DFT results

In experiments on In2S3 (R-3c), the volume is 21.83 Å³/atom (diffraction). r2SCAN predicts that indium sulfide (In2S3) [Cc] has a V/N of 26.4 Å^3/atom.
In the lab, WO3 (P21/c) at ambient pressure shows a volume of 13.24 Å³/atom (diffraction). HSE06 gives tungsten oxide (WO3) [Pbcn] (pressurized to 4 GPa) a V/N of 12.9 Å^3/atom.
SCAN predicts that Cd3SeTe2 [P-3m1] has a V/N of 26.1 Å^3/atom.
PET-OMAD-S (machine-learned potential) predicts that calcium hafnium nitride (CaHfN2) [I41/amd] has a V/N of 12.6 Å^3/atom.
PBEsol gives Lu2TiNbO7 [Cm] a V/N of 14.6 Å^3/atom.
SCAN predicts that gamma-MoC [P-6m2] (under biaxial strain of +0.75% in the (0001) plane) has a V/N of 10.4 Å^3/atom.
PBEsol gives NaSc2SbO6 [R3] a V/N of 12.2 Å^3/atom.
WC predicts that zinc manganese fluoride (ZnMnF6) [P312] has a V/N of 11.1 Å^3/atom.
PBEsol gives titanium iron silicide (TiFe2Si) [Fm-3m] a V/N of 11.1 Å^3/atom.
rVV10 predicts that C2N4O4Te3 [C2/c] (pressurized to 6 GPa) (remark: doubtful: the cell isn't fully relaxed) has a V/N of 14.2 Å^3/atom.
PBEsol gives intermetallic V3Mo5 [Im-3m] a V/N of 14.4 Å^3/atom.
PBEsol gives manganese palladium indium phosphide (Mn2Pd4InP) [R-3m] a V/N of 14.8 Å^3/atom.
PBEsol predicts that Ti3Ru2Ir [I4/mmm] (-1.2% biaxial strain in the (001) plane) has a V/N of 14.1 Å^3/atom.
HSE06 predicts that Cd6S2SeTe3 [P3m1] has a V/N of 30.8 Å^3/atom.
PBEsol gives zinc nitride (Zn3N2) [R-3c] a V/N of 11.1 Å^3/atom.
EAM (force field) predicts that intermetallic W8Pt [I4/mmm] (pressurized to 8 GPa) has a V/N of 15.6 Å^3/atom.
r2SCAN+D3(BJ) predicts that C16H11BrO [P1] has a V/N of 10.2 Å^3/atom.
LDA+SOC predicts that intermetallic UCu5 [F-43m] has a V/N of 13.3 Å^3/atom.
In experiments on C2H10N2O5 (P21212) at ambient pressure, the volume is 8.27 Å³/atom (diffraction). rVV10 gives oxammite (C2H10N2O5) (pressurized to 8 GPa) a V/N of 6.7 Å^3/atom.
PBEsol gives In2Te [Cmcm] (at 1 GPa) a V/N of 28.6 Å^3/atom.
Experiment gives unstrained CsIn3 (I-4m2) a volume of 34.77 Å³/atom (diffraction). PBEsol gives CsIn3 [I-4m2] (-1.5% uniaxial strain along [001]) a V/N of 34.0 Å^3/atom.
Experimentally, MnS (F-43m) at ambient pressure has a volume of 21.95 Å³/atom (diffraction). mBEEF predicts that γ-MnS [P63mc] (at 0.5 GPa) (remark: not the ground state) has a V/N of 22.4 Å^3/atom.
PET-OMat-S (machine-learned potential) gives intermetallic Fe2CoPt3Ni2 [R3m] a V/N of 13.2 Å^3/atom.
PBEsol predicts that LiBa2CuAs2 [P-6m2] has a V/N of 25.1 Å^3/atom.